Computed values

PBEsol+U gives a (001)-oriented surface of monoclinic TaTiO₄ (#13) (5.0 Å film) (remark: doubtful: it includes the strain energy of another functional's geometry) an E_surf of 1.28 J m-2.
PET-OMat-S (machine-learned potential) gives a (110)-oriented surface of tetragonal molybdenum dioxide (13.1 Å film) an E_surf of 1.15 J m-2.
PET-MAD-S 1.6 (machine-learned potential) predicts that La8Si7Ge (Cm) has a modulus of rigidity (Hill average) of 29.93 GPa, an isotropic Young's modulus in the Voigt–Reuss–Hill (VRH) scheme of 76.87 GPa, a maximum zone-centre vibrational frequency of the computational cell of 276.8 cm-1, an alloy formation enthalpy from the Cmcm parent compounds LaGe and LaSi of 2.696 meV atom⁻¹, a Poisson's ratio from the Hill-averaged bulk and shear moduli of 0.284 and a polycrystalline longitudinal sound velocity of 4.217 km s⁻¹.
MACE-MPA-0 (machine-learned potential) predicts that a neutral magnesium vacancy (site 2 of 2) in orthorhombic ZnMgO₂ (#21) (24-atom cell, from the pure elements) has a formation enthalpy of 7.28 eV.
r²SCAN gives antimony incorporated on the tellurium sublattice (next to 4 Cd) in trigonal HgCd₃SeTe₃ (#156) (1 in 12) a lattice constant a of 4.545 Å, a lattice parameter c of 15.02 Å, an average bond length at the dopant site (4 nearest neighbors) of 2.760 Å and a lattice volume change on a per-atom basis of -0.381 %.
GW (G₀W₀@HSE06) predicts that scandium incorporated on the gallium sublattice in rhombohedral perovskite lanthanum gallate (1 in 6) has a computed maximum gap around the Fermi energy of 6.438 eV and a computed E_LUMO − E_HOMO of 6.438 eV. In the lab, undoped LaGaO3 (orthorhombic perovskite, Pnma) shows a band gap of 4.4 eV.
SevenNet-0 (machine-learned potential) predicts that tetragonal NiCo₂Ta (#119) has a bulk modulus of 212 GPa.
r²SCAN gives a neutral nickel vacancy in monoclinic NiSr₂Ge₂ (#12) (30-atom cell) a DOS near E_F (about ±0.4 eV) of 0.551 states/eV per atom.
GGA-PBEsol predicts that phosphorus incorporated on the selenium sublattice (site 1 of 2) in monoclinic Pb₈S₅Se₃ (#10) (1 in 6) (remark: doubtful) has a total spin moment per cell of 0.198 Bohr magnetons and a highest spin magnetic moment among all atomic sites of 0.045 Bohr magnetons.
GGA-PBEsol gives orthorhombic Zr₂Sr₃BaS₄Te₄ (#38) an average volume per atom of 29.1 Å³/atom.
r²SCAN gives a neutral silver vacancy (12-fold site) in monoclinic Sn₅Ag₆ (#12) (33-atom cell, Ag-rich) a formation enthalpy of 0.53 eV.
r²SCAN predicts that In substituting for Zn in MgHg2ZnS4 (R3m) (1 in 4) (remark: doubtful) has a substitution energy of 1.01 eV.
PET-OMAD-S (machine-learned potential) gives tetragonal Rh₅Mo₄W (#123) a modulus of rigidity (Hill average) of 141.8 GPa, an isotropic Young's modulus in the Voigt–Reuss–Hill (VRH) scheme of 361.0 GPa, an elastic constant C11 of 527.8 GPa, an elastic constant C12 of 86.70 GPa, an elastic constant C13 of 174.3 GPa and an elastic constant C33 of 454.9 GPa.
rMGGAC gives rhombohedral In₂S₂Se (#166) (remark: doubtful: the run may have ended in a false, metastable or unconverged electronic or spin state) a harmonic mean of the directional hole effective masses of 0.887 m0.
PET-MAD-S 1.6+D3(BJ) (machine-learned potential) gives monoclinic USb₂O₆ (#12) an average volume per atom of 14.8 Å³/atom. Experimentally, it has a volume of 14.96 Å³/atom (diffraction).
r²SCAN predicts that a (110) film of Ti3WRu2 (about 9 Å thick, with Co for the outermost Ru) (remark: doubtful) has a DOS near E_F (about ±0.2 eV) of 0.810 states/eV per atom, a spin polarization P close to the Fermi level of -8.23 % and a highest spin magnetic moment among all atomic sites of 1.361 Bohr magnetons.
r2SCAN+SOC gives a (11-20)-oriented surface of NiAs-type scandium monotelluride (18.2 Å film) a DOS near E_F (about ±0.2 eV) of 0.718 states/eV per atom.
HISS gives the (100) surface of Al5P3Sb2 (Imm2) (4.1 Å film) a computed lowest direct band-gap energy E_dir of 2.909 eV.
r²SCAN predicts that cubic TlAl₃Au₄Ti₄ (#215) has a modulus of rigidity (Hill average) of 54.72 GPa, an isotropic Young's modulus in the Voigt–Reuss–Hill (VRH) scheme of 143.4 GPa, an alloy formation enthalpy from the F-43m parent compounds TiAuAl and TiAuTl of -0.367 meV atom⁻¹, a Poisson's ratio from the Hill-averaged bulk and shear moduli of 0.310, a polycrystalline longitudinal sound velocity of 4.683 km s⁻¹ and an aggregate shear-wave velocity V_S of 2.455 km s⁻¹.
GGA-PBEsol gives a neutral cobalt vacancy in triclinic CoLaN₃ (#2) (30-atom cell) a total spin moment per cell of 1 Bohr magnetons and a highest spin magnetic moment among all atomic sites of 0.779 Bohr magnetons.
r2SCAN+SOC predicts that a (11-20)-oriented surface of hexagonal Pt₂YbB (#180) (3.6 Å film) (remark: doubtful: it includes the strain energy of another functional's geometry) has an E_surf of 1.65 J m-2.
GGA-PBEsol gives a (100)-oriented surface of trirutile zinc tantalate (4.7 Å film) an E_surf of 0.99 J m-2.
r2SCAN+rVV10 gives lithium incorporated on the nickel sublattice in rhombohedral Al₁₀NiMo (#148) (1 in 4) a substitution energy of 0.30 eV.
HSE predicts that a (110)-oriented surface of tetragonal InAgZr₂ (#123) (6.6 Å film) (remark: doubtful: it includes the strain energy of another functional's geometry) has an E_surf of 1.44 J m-2.
PET-OMat-S (machine-learned potential) predicts that a (100)-oriented surface of orthorhombic RhVAs (#62) (6.0 Å film) has an E_surf of 1.26 J m-2.
GGA-PBEsol gives the (010) surface of CaYPt2 (Amm2) (9.6 Å film) a WF of 3.48 eV.
GGA-PBEsol predicts that a (10-10)-oriented surface of hexagonal Bi₂SnZr₆ (#189) (20.0 Å film) has a DOS near E_F (about ±0.2 eV) of 0.758 states/eV per atom.
r2SCAN+SOC predicts that the (110) surface of Pd3InSn2 (Cmcm) (12.2 Å film) has a DOS near E_F (about ±0.2 eV) of 0.471 states/eV per atom.
r2SCAN+SOC gives rhombohedral SnPbSe₂ (#166) (remark: doubtful: it includes the strain energy of another functional's geometry) a formation enthalpy of -0.49 eV/atom.
PBEsol+D3(BJ) gives lead incorporated on the thallium sublattice in rhombohedral TlSr₂SbO₆ (#148) (1 in 4) (remark: doubtful: it includes the strain energy of another functional's geometry) a substitution energy of -0.36 eV.
MACE-MPA-0 (machine-learned potential) gives scandium incorporated on the titanium sublattice in monoclinic MoTiGe₄ (#12) (1 in 6) a substitution energy of -0.12 eV.
HSE gives a neutral Sb vacancy (next to 2 B) in InB4Sb5 (Cm) (30-atom cell) a DOS near E_F (about ±0.4 eV) of 0.126 states/eV per atom.